{"formula": "AlAgLi₂", "sg": "F4̄3m", "xc": "rev-vdW-DF2", "atomic volume [Å^3/atom]": 15.6, "expt.": "volume 16.00 Å³/atom (diffraction)"}
{"formula": "brannerite-type V₂ZnO₆", "case": "under biaxial strain of -1.6% in the (001) plane", "xc": "r2SCAN", "atomic volume [Å^3/atom]": 10.9, "expt.": "unstrained V2ZnO6 (C2): volume 11.07 Å³/atom (diffraction)"}
{"formula": "InZnGe", "sg": "F4̄3m", "xc": "LDA", "atomic volume [Å^3/atom]": 21.3}
{"formula": "CuNaClI", "sg": "P4/mmm", "xc": "PBE", "atomic volume [Å^3/atom]": 25.1}
{"formula": "Ru₂SrBaO₆", "sg": "Imm2", "case": "under biaxial strain of +0.5% in the (001) plane", "xc": "SevenNet-0 (machine-learned potential)", "atomic volume [Å^3/atom]": 13.1}
{"formula": "nevskite (BiSe)", "sg": "P-3m1", "xc": "PBE+D3(BJ)", "atomic volume [Å^3/atom]": 29.1, "expt.": "BiSe (Fm-3m): volume 26.87 Å³/atom (diffraction)"}
{"formula": "CdS", "sg": "P6̄m2", "xc": "PBE+D4", "atomic volume [Å^3/atom]": 20.7, "expt.": "CdS (F-43m): volume 24.81 Å³/atom (diffraction)"}
{"formula": "IrCoGeSi", "sg": "P21", "case": "+2% uniaxial strain along [001]", "xc": "PBEsol", "atomic volume [Å^3/atom]": 12.8}
{"formula": "hexagonal-diamond Ge", "sg": "P6₃/mmc", "xc": "GFN1-xTB (tight binding)", "atomic volume [Å^3/atom]": 24.3, "expt.": "Ge (Fd-3m): volume 22.63 Å³/atom (298 K, diffraction)"}
{"formula": "TiAl3O6", "sg": "R3", "xc": "MACE-MPA-0 (machine-learned potential)", "atomic volume [Å^3/atom]": 9.2}
{"formula": "Pb₂TiS₆", "sg": "P3̄m1", "case": "under biaxial strain of +1.5% in the (0001) plane", "xc": "PBE+D3(BJ)", "atomic volume [Å^3/atom]": 22.2}
{"formula": "Cd₂MgO₃", "sg": "P3m1", "xc": "RPBE", "atomic volume [Å^3/atom]": 15.9}